Computed values

1. beta-NbNO: GGA-PBEsol volume per atom 10.5 Å^3/atom; vs measured: volume 10.65 Å³/atom (diffraction)